When GeWO5 (No. 26) is calculated with DFT-PBE, the V/N is 14.9 Å3/atom.
We ran DFT-PBE on AuCuSn2 (No. 164) and found that its V/N is 21.4 Å3/atom.
When Ge5Si (No. 44) is calculated with DFT-PBE, the V/N is 23.3 Å3/atom.
We ran DFT-PBEsol on InAl2As2Sb (Imm2) and found that its V/N is 26.4 Å3/atom.
When Fe2Pt3Ni (No. 10) is calculated with SevenNet-0 (machine-learned potential), the V/N is 13.7 Å3/atom.
When LuInGaAlO6 (Cm) is calculated with DFT-PBE, the V/N is 11.9 Å3/atom.
When ZnHgIn4S8 (No. 216) is calculated with PBE+D3(BJ), the V/N is 22.6 Å3/atom.
We ran MACE-MPA-0 (machine-learned potential) on AgCuI2 (No. 156) and found that its V/N is 32.0 Å3/atom.
When Hf2ZrCN (No. 160) is calculated with SevenNet-0 (machine-learned potential), the V/N is 15.0 Å3/atom.
We ran DFT-PBEsol on BST50 (No. 225) and found that its V/N is 12.2 Å3/atom.
We ran PET-OMAD-S (machine-learned potential) on B20 NiSi (P213) and found that its V/N is 11.2 Å3/atom. In the lab, NiSi (Pnma) shows a volume of 12.15 Å³/atom (diffraction).
We ran PET-OMAD-S (machine-learned potential) on ordered W0.5Mo0.5 (No. 65) and found that its V/N is 15.5 Å3/atom.
When Ta4Nb4CP7 (No. 44) is calculated with DFT-PBE, the V/N is 15.5 Å3/atom.
We ran DFT (LDA) on 3C-silicon carbide and found that its V/N is 10.1 Å3/atom. As measured, it has a volume of 10.35 Å³/atom (diffraction).
We ran DFT-PBEsol on LaSc2BiO6 (No. 25) and found that its V/N is 14.7 Å3/atom.
We ran DFT-PBEsol on ScGa3O6 (No. 146) and found that its V/N is 10.5 Å3/atom.
We ran rSCAN on Ta4Fe4BiSb3 (P-43m) and found that its V/N is 17.5 Å3/atom.
We ran DFT (LDA) on Ga5Al3N3SbAs4 (P3m1) and found that its V/N is 18.1 Å3/atom.
When Ti3Ni3CdSi2 (Amm2) is calculated with MACE-MPA-0 (machine-learned potential), the V/N is 14.1 Å3/atom.
When Li3AlGa2O6 (No. 12) is calculated with DFT-PBEsol, the V/N is 8.1 Å3/atom.
We ran SevenNet-0 (machine-learned potential) on TiIn3 (No. 44) and found that its V/N is 22.4 Å3/atom.
We ran DFT-PBEsol on scandium niobate (No. 31) and found that its V/N is 11.3 Å3/atom.
When Pb2TeS (P4/mmm) is calculated with MACE-MPA-0 (machine-learned potential), the V/N is 31.8 Å3/atom.
When B20 PtAl is calculated with PET-MAD-S 1.6 (machine-learned potential), the V/N is 14.5 Å3/atom.